Simulation summary

Calculations on TiNbN2 (Imma) with PBE yield a ΔHf of -1.3 eV/atom. With PBE, we obtain for MgNiTi4O8 (F-43m) (remark: doubtful: it includes the strain energy of another functional's geometry) a ΔHf of -2.6 eV/atom. With SCAN, we obtain for Ta3MoS7Se (P3m1) (remark: doubtful: it includes the strain energy of another functional's geometry) a ΔHf of -1.1 eV/atom. Calculations on CaBe2Ge2-type SrPt2As2 with PBEsol yield a ΔHf of -0.8 eV/atom. Calculations on NbSiBi (P4/nmm) with PET-OMat-S (machine-learned potential) yield a ΔHf of -0.2 eV/atom. Calculations on HfWCSn (R3m) with PBE (remark: doubtful: it includes the strain energy of another functional's geometry) yield a ΔHf of -0.3 eV/atom. Calculations on Y2HgZrO6 (P21/c) with MACE-MPA-0+D3(BJ) (machine-learned potential) yield a ΔHf of -3.0 eV/atom. Calculations on Dy2Co3Zn3Ge3 (P-62m) with PBE yield a ΔHf of -0.4 eV/atom. Calculations on W2IrPt (Pmm2) with rSCAN (remark: doubtful: it includes the strain energy of another functional's geometry) yield a ΔHf of -0.3 eV/atom. With PBEsol+D3, we obtain for Cu6AlSn (Pmm2) (remark: doubtful: it includes the strain energy of another functional's geometry) a ΔHf of -0.1 eV/atom. Calculations on Fe4P (Pm-3m) with MACE-MPA-0 (machine-learned potential) yield a ΔHf of 0.4 eV/atom. Calculations on Fe2CoNi (P2/m) with PBE yield a ΔHf of 0.0 eV/atom. With r²SCAN, we obtain for La2MnSiO6 (P-1) (remark: not the ground state; doubtful: it includes the strain energy of another functional's geometry) a ΔHf of -3.2 eV/atom. Calculations on MoSn2 (P6222) with PBE yield a ΔHf of 0.3 eV/atom. With r²SCAN, we obtain for CeAsP (P4/nmm) (remark: doubtful: it includes the strain energy of another functional's geometry) a ΔHf of -1.1 eV/atom. Calculations on GeHfCSn (Pmm2) with PBEsol (remark: doubtful: it includes the strain energy of another functional's geometry) yield a ΔHf of 0.4 eV/atom. With PET-OMAD-S (machine-learned potential), we obtain for Cs2CuAlCl6 (P4/mmm) a ΔHf of -1.5 eV/atom. With PBE, we obtain for YIn2GaN4 (Cm) a ΔHf of -0.3 eV/atom. Calculations on ordered GeS0.25Se0.75 (Pmmm) with PBEsol (remark: doubtful: it includes the strain energy of another functional's geometry) yield a ΔHf of -0.3 eV/atom. With SevenNet-0 (machine-learned potential), we obtain for La3Ge2N3O4 (I-4m2) a ΔHf of -1.8 eV/atom. As measured, CdSnP2 (I-42d) has a formation enthalpy of -89.8 kJ/mol. With PBEsol, we obtain for chalcopyrite cadmium tin phosphide a ΔHf of -0.1 eV/atom. Calculations on SnPt3S6Se2 (P3m1) with PBEsol (remark: doubtful: it includes the strain energy of another functional's geometry) yield a ΔHf of -0.4 eV/atom. With LDA, we obtain for PbSiI6 (C2) (remark: doubtful: it includes the strain energy of another functional's geometry) a ΔHf of -0.7 eV/atom. Measurements on GeS (orthorhombic, Pnma) find a formation enthalpy of -69 kJ/mol. With PBE, we obtain for rock-salt GeS (Fm-3m) a ΔHf of -0.2 eV/atom. Calculations on YScPt2Ga10 (Pmmm) with PBEsol (remark: doubtful: it includes the strain energy of another functional's geometry) yield a ΔHf of -0.6 eV/atom. Calculations on SnHgZnTe3 (Cm) with PBEsol yield a ΔHf of -0.1 eV/atom. Calculations on Be2YN2Cl (P-6m2) with PBE yield a ΔHf of -1.0 eV/atom. With rSCAN, we obtain for ordered PbHf0.5Ti0.5O3 (Pmm2) a ΔHf of -2.7 eV/atom. With r²SCAN, we obtain for InAl5N5P (P3m1) a ΔHf of -1.1 eV/atom. In the lab, MoN (phase not stated) shows a formation enthalpy of -17 kcal/mol. With optB88-vdW, we obtain for delta-molybdenum mononitride (P63mc) (remark: doubtful: it includes the strain energy of another functional's geometry) a ΔHf of -0.8 eV/atom. Calculations on Ca4GeBr4 (P-43m) with SCAN yield a ΔHf of -1.6 eV/atom. When Si3N4 (Fd-3m) is measured, the formation enthalpy is -776 kJ/mol, or -1.149 eV/atom (powder, oxide melt drop solution calorimetry). With rSCAN, we obtain for γ-silicon nitride (Fd-3m) (remark: doubtful: it includes the strain energy of another functional's geometry) a ΔHf of -1.1 eV/atom.